L12 TiNi3 (Pm-3m)
functional: DFT-r2SCAN
Poisson's ratio (Hill average): 0.283
longitudinal speed of sound in a polycrystal: 6.675 km/s
transverse speed of sound in a polycrystal: 3.674 km/s
elastic Debye temperature: 541.4 K

ZrSiO4 (F-43m)
functional: DFT (LDA)
Poisson's ratio (Hill average): 0.416
longitudinal speed of sound in a polycrystal: 7.861 km/s
transverse speed of sound in a polycrystal: 2.975 km/s
elastic Debye temperature: 354.1 K
lab value: ZrSiO4 (I41/amd): Debye temperature = 718 K (single crystal, from elastic constants, mean sound speed from measured single-crystal elastic constants); ZrSiO4 (zircon (metamict)): transverse speed of sound = 4.086 km/s (298 K, metamict, radiation-damaged; Hill average, ultrasonic pulse); ZrSiO4 (zircon, I41/amd): Poisson's ratio = 0.25 (298 K); ZrSiO4 (zircon, metamict): longitudinal speed of sound = 8.308 km/s (single crystal, 298 K, metamict (radiation-damaged), Hill average from single-crystal elastic constants, ultrasonic pulse)

C15 ScAl2 (No. 227)
functional: DFT-PBE
Poisson's ratio (Hill average): 0.190
longitudinal speed of sound in a polycrystal: 7.743 km/s
transverse speed of sound in a polycrystal: 4.792 km/s
elastic Debye temperature: 598.2 K

zinc-blende AlP
functional: DFT-PBE
Poisson's ratio (Hill average): 0.260
Vickers hardness (empirical estimate): 7.126 GPa
longitudinal speed of sound in a polycrystal: 7.939 km/s
transverse speed of sound in a polycrystal: 4.523 km/s
elastic Debye temperature: 543.7 K
lab value: Vickers hardness = 9.4 GPa (zincblende), Debye temperature = 687 K (300 K)